Compound; Symmetry; System; Theory; Remark; Result; experiment
Mg2Pt9Ag; No. 123; point defect Li_{Mg}, 1-in-4 replacement; HSE06; -; substitutional energy 0.93 eV; -
chalcopyrite copper thiogallate; -; point defect Ge_{S}, 1-in-16 replacement; r²SCAN; -; "length of lattice vector a 5.320 Å; cell length c 10.63 Å; doped-site bond distance d_avg, averaged over the 4 nearest neighbours 2.394 Å; relative change in volume per atom 1.169 %"; -
LaIrRhSb2; No. 129; (1 0 0) face, 4.6-Å-thick slab; HSE06; -; vacuum work function 3.71 eV; -
sanguite (potassium trichloridocuprate(II)); -; -; PBEsol; not the ground state; "length of lattice vector a 4.029 Å; b lattice parameter 13.68 Å; cell length c 8.654 Å; calculated density 2.935 g/cm³; average nearest-neighbor distance ⟨dNN⟩ 2.419 Å; β (conventional cell) 97.34 degrees"; a = 4.028, b = 13.791, c = 8.733 Å (single crystal, 293 K, single-crystal X-ray diffraction, on the paper's own axes), density = 2.86 g/cm³ (monoclinic)
LaCrAs2; No. 166; (11-20) face, 8.0-Å-thick slab; PBEsol; -; vacuum work function 3.64 eV; -
L12 Pt3In; -; -; AM05; -; DOS within ~0.4 eV of EF 0.712 states/eV per atom; -
Sn3GeSi6; No. 8; point defect Pb_{Sn} (site 1 of 3), 1-in-9 replacement; HSE06; -; "computed largest eigenvalue gap in the neighborhood of the Fermi level 0.607 eV; computed occupied-unoccupied gap 0.607 eV"; -
Hf2Ta2S5Se3; No. 156; neutral point defect V_{Se} (site 1 of 3), 36-atom cell, μi = μi(pure element); HSE06+D3(BJ); doubtful: it includes the strain energy of another functional's geometry; defect formation energy 4.19 eV; -
Mg2Si; Fm-3m; (111) surface, 7.3 Å film; HSE06@PBE; -; VBM depth below vacuum 3.68 eV; -
Ba5Sr2; No. 166; (11-20) face, 10.2-Å-thick slab; HSE06; -; computed bandgap 0.00 eV; -
MgCoF4; Cmmm; O substituting for F (next to 1 Co and 2 Mg), under +1% of biaxial strain in the (001) plane ({001} on the underlying tetragonal axes), 6.25% O; HSE06; -; "computed occupied-unoccupied gap 2.522 eV; net μ_spin per cell 13 μB"; -
Ta3Sn; Pm-3n; Cr substituting for Sn, 1 in 8; HSE06; -; DOS within ~0.4 eV of EF 0.731 states/eV per atom; -
Cu2SiS3; No. 43; (0 1 0) face, 5.5-Å-thick slab; LDA; -; VBM depth below vacuum 5.40 eV; -
CaNiCN; No. 129; -; MACE-MPA-0 (machine-learned potential); -; K0 128 GPa; -
Hf2C; No. 166; (11-20) face, 8.1-Å-thick slab; WC; -; vacuum work function 2.80 eV; -
Sc3PdPt2Sn3; No. 189; -; PET-OMAD-S (machine-learned potential); -; "single-crystal elastic constant C44 68.56 GPa; highest Γ-point phonon frequency of the simulation cell 223.2 cm-1; VRH Poisson's ratio 0.309; polycrystalline longitudinal elastic wave velocity vl 4.451 km/s; speed of sound (shear waves, polycrystal) 2.341 km/s; ΘD (elastic) 292.5 K"; -
Pd13Te3; No. 227; point defect Cu_{Pd} (next to 1 Te), 1-in-26 replacement; HSE06; -; substitutional energy 0.26 eV; -
Sn8GeSi7; P-4; Ga substituting for Sn (site 2 of 4), 1 in 16; r²SCAN; -; substitutional energy -0.01 eV; -
Cr23C6; No. 225; point defect Lu_{Cr} (3-fold site), 1-in-23 replacement; r²SCAN; -; substitutional energy 2.05 eV; -
L12 TaRh3; -; (1 1 1) face, 11.1-Å-thick slab; optPBE-vdW; -; vacuum work function 5.14 eV; -
BaCaZn; No. 12; (1 1 0) face, 8.5-Å-thick slab; HSE06; doubtful: it includes the strain energy of another functional's geometry; surface energy 0.42 J/m²; -
Hf4TaSSe9; No. 1; neutral point defect V_{Hf} (site 2 of 4), 30-atom cell, μi = μi(pure element); mBEEF; doubtful: it includes the strain energy of another functional's geometry; defect formation energy 5.20 eV; -
InSnBi; No. 156; (11-20) face, 5.1-Å-thick slab; r²SCAN; -; "average nearest-neighbor distance ⟨dNN⟩ 2.956 Å; extent of the slab's atomic coordinates along the surface normal 3.266 Å; separation of the closest pair of atoms 2.932 Å"; -
SrMgPd2Ga; I-4m2; neutral Pd vacancy, 25-atom cell; OFR2; -; DOS within ~0.4 eV of EF 0.475 states/eV per atom; -